Simulation summary

EAM (force field) gives NiMo (Pm3̄m) (remark: doubtful: the cell is unstable against strain in DFT) a longitudinal sound velocity v_l (polycrystalline) of 5.645 km s⁻¹, a polycrystalline shear wave velocity of 2.999 km s⁻¹ and a Debye temperature from elastic constants of 416.4 K.

PBEsol gives CeCoAs₂ (P4/nmm) (at the lattice parameters of CePdAs₂) (remark: doubtful: the average over energy may be far from the value at the Fermi level itself, and can even change the other way) a density of states within about 0.2 eV of the Fermi energy of 1.224 states/eV per atom.

PBEsol gives Mg2CuInS4 (I-42m) (remark: doubtful) a hole effective mass (harmonic mean over directions) of 0.594 m_0.

r2SCAN+rVV10 predicts that BaSrPbRuO₆ (F4̄3m) (remark: not the ground state) has a net magnetic moment μ of 0.32 μB per atom.

rVV10 predicts that TiVMn₂S₈ (P1) has a density of states within about 0.4 eV of the Fermi energy of 0.434 states/eV per atom, a spin polarization near E_F of -24.13 %, a maximum local spin moment of 2.713 Bohr magnetons and an E − E(P1̄ order, 67% unlike pairs) of -6.675 meV atom⁻¹.

r2SCAN predicts that BaTiAs₂O₈ (P3̄) has a calculated E_g (direct) of 3.443 eV.

r2SCAN predicts that Nb₃Mo₂Cu₂ (R3m) (under 3 GPa) has a calculated E_g of 0.00 eV.

HSE12s gives delafossite InAgO₂ (R3̄m) (under +1.12% shear between [11̄00] and [112̄0]) a calculated E_g (direct) of 2.807 eV. In experiments on unstrained InAgO2 (3-layer polytype, R-3m), the smallest direct gap is 3.0 eV (powder, diffuse reflectance).